First-principles data

We ran HSE03 on a two-dimensional crystal of α-germanium(II) sulfide (5-layer) and found that its ionization potential is 5.13 eV. In the lab, GeS (orthorhombic layered, Pnma) shows an ionisation energy of 5.74 eV (XPS). We ran DFT-LDA on cubic yttrium hexaboride(111) [Pm-3m] (9.3 Å thick film) and found that its work function is 4.63 eV. Measurements on YB6 (Pm-3m) find a work function of 2.22 eV (Richardson work function, thermionic emission). When a neutral aluminum vacancy (3-fold site) in rhombohedral dialuminum triselenide [R3] (30-atom cell, Al-rich growth conditions) is calculated with r2SCAN meta-GGA (remark: doubtful: the cell, or its vacuum, may be too small for this result), the formation energy is 2.66 eV. When triclinic GaAlAs2 (gallium aluminum arsenide) [P1] is calculated with r2SCAN meta-GGA, the lattice constant a is 4.012 Å, the lattice constant b is 6.944 Å and the lattice constant c is 6.948 Å. When orthorhombic Pt3Ge2 (platinum germanide) [Cmcm] is calculated with RPBE, the density of states within about 0.4 eV of the Fermi level is 0.398 states/eV per atom. When tetragonal V2CO2 [I-4m2] is calculated with PBE+D3(BJ), the net magnetic moment is 0.16 μB per atom. When hexagonal PbHgSeTe [P63mc] is calculated with HSEsol, the calculated smallest direct gap is 0.992 eV. We ran LAK on a two-dimensional crystal of rhombohedral Sb2SSeTe [R3m] (2-layer) and found that its calculated smallest direct gap is 0.781 eV.